Task: estimate the DFT-PBEsol result for Zn$_{6}$CAs$_{2}$ [P$\bar{3}$1m, no. 162] (at 10 gigapascals).
Answer: volume per atom 14.8 Å3/atom

Task: estimate the PET-OMAD-S (machine-learned potential) result for Al$_{2}$Ga$_{6}$P$_{2}$Sb$_{5}$As [Cm, no. 8].
Answer: volume per atom 25.6 Å3/atom

Q: What does PET-OMAD-S (machine-learned potential) give for tetragonal scheelite bismuth vanadium tetraoxide (uniaxial [001] strain of -2%)?
A: The volume per atom is 12.5 Å3/atom.
In experiments on unstrained BiVO4 (Pbcn), the volume is 13.44 Å³/atom (diffraction).

Q: What does LAK give for RhSn$_{2}$ [I4/mcm, no. 140] (biaxial ε$_{∥}$ = +2%, (001) plane)?
A: The volume per atom is 21.2 Å3/atom.
Experiment gives unstrained RhSn2 (I4/mcm) a volume of 19.37 Å³/atom (diffraction).

Task: estimate the DFT-HSE06 result for NaBiSTe [R3m].
Answer: volume per atom 28.2 Å3/atom

Q: What does optB86b-vdW give for CO$_{2}$ (carbon dioxide) [Pbcn, no. 60] (at 8 gigapascals)?
A: The volume per atom is 10.4 Å3/atom.
Measurements on CO2 (Pa-3) at ambient pressure find a volume of 14.82 Å³/atom (150 K, diffraction).

Task: estimate the DFT-PBEsol result for Ga$_{2}$SiSe [Cm, no. 8].
Answer: volume per atom 23.4 Å3/atom

Task: estimate the DFT-HSE06 result for Sc$_{2}$In$_{2}$P$_{3}$F$_{3}$ [C2, no. 5] (uniaxial [010] strain of -1.5%).
Answer: volume per atom 20.5 Å3/atom

Task: estimate the rev-vdW-DF2 result for Ge2TeSe6 [C2/m].
Answer: volume per atom 24.4 Å3/atom

Q: What does DFT-HSE06 give for Sr$_{2}$Ca$_{2}$AsBiO [I4mm, no. 107]?
A: The volume per atom is 26.9 Å3/atom.

Q: What does LAK give for MgMnFe$_{2}$N [P4/mmm, no. 123] (remark: doubtful: it relaxed to a cell whose proportions differ from the given one's by over 8%)?
A: The volume per atom is 12.6 Å3/atom.

Q: What does DFT-r2SCAN give for Mo$_{4}$Rh$_{8}$Co$_{3}$Ru [Cm, no. 8]?
A: The volume per atom is 13.5 Å3/atom.

Task: estimate the DFT-PBEsol result for BaYCuS3 [Cmcm].
Answer: volume per atom 22.1 Å3/atom

Q: What does PET-OMAD-S (machine-learned potential) give for PbZn2Se2Te [Immm]?
A: The volume per atom is 23.6 Å3/atom.

Q: What does DFT-PBEsol give for LaAuO2 [Pnnm] (+0.5% biaxial strain in the (010) plane)?
A: The volume per atom is 16.7 Å3/atom.

Task: estimate the DFT-PBEsol result for K$_{2}$ZnSe$_{2}$ [Ibam, no. 72].
Answer: volume per atom 28.7 Å3/atom